DFT results

Ga2AlAs2Sb5 (space group R3m) by DFT (r2SCAN) -> mean atomic volume 30.0 A^3/atom
ScRh₃ (space group P6₃/mmc, no. 194) by DFT (r2SCAN) -> mean atomic volume 14.9 A^3/atom [experimental value: ScRh3 (Pm-3m): volume = 14.93 Å³/atom (diffraction)]
FePt₂Sb (space group I4/mmm, no. 139) by hybrid DFT (HSE06) (remark: doubtful: it relaxed to a cell whose proportions differ from the given one's by over 8%) -> mean atomic volume 16.5 A^3/atom
Mg₅Au (space group P4/mmm, no. 123) by hybrid DFT (HSE06) -> mean atomic volume 21.4 A^3/atom
Ag6InSb (space group P-6m2) by DFT (r2SCAN) -> mean atomic volume 18.9 A^3/atom
TaNi2 (space group Cmmm) by BEEF-vdW -> mean atomic volume 13.3 A^3/atom [experimental value: TaNi2 (I4/mmm): volume = 13.23 Å³/atom (diffraction)]
Cs₂Y₂S₃Te (space group P3m1, no. 156) by DFT (r2SCAN) -> mean atomic volume 31.4 A^3/atom
MgCdSeS (space group I4₁md, no. 109) by hybrid DFT (HSE06) -> mean atomic volume 20.4 A^3/atom
NbP₂ (niobium diphosphide) (space group C2/m, no. 12) by hybrid DFT (HSE06) -> mean atomic volume 15.7 A^3/atom
Ba₃NiO₄ (space group I4/mmm, no. 139) by hybrid DFT (HSE06) -> mean atomic volume 17.2 A^3/atom
HgGaAlTeSe₃ (space group P1, no. 1) by DFT (r2SCAN) -> mean atomic volume 27.9 A^3/atom
MgCu2GeTe2Se2 (space group Fmm2) by HISS -> mean atomic volume 25.4 A^3/atom
A15 triniobium tin (space group Pm3̄n, no. 223), +1.6% uniaxial strain along [001] by MACE-MPA-0 (machine-learned potential) -> mean atomic volume 19.2 A^3/atom [experimental value: unstrained Nb3Sn (Pm-3n): volume = 18.64 Å³/atom (diffraction)]
Sc3AsS2Se4 (space group Cm), +1.5% uniaxial strain along [010] by DFT-LDA -> mean atomic volume 21.5 A^3/atom
Hf₂SnSSe₅ (space group P3m1, no. 156), +0.8% uniaxial strain along [11-20] by PET-OMAD-S+D3(BJ) (machine-learned potential) -> mean atomic volume 22.8 A^3/atom
La6P2SeS3 (space group C2) by DFT (r2SCAN) -> mean atomic volume 26.8 A^3/atom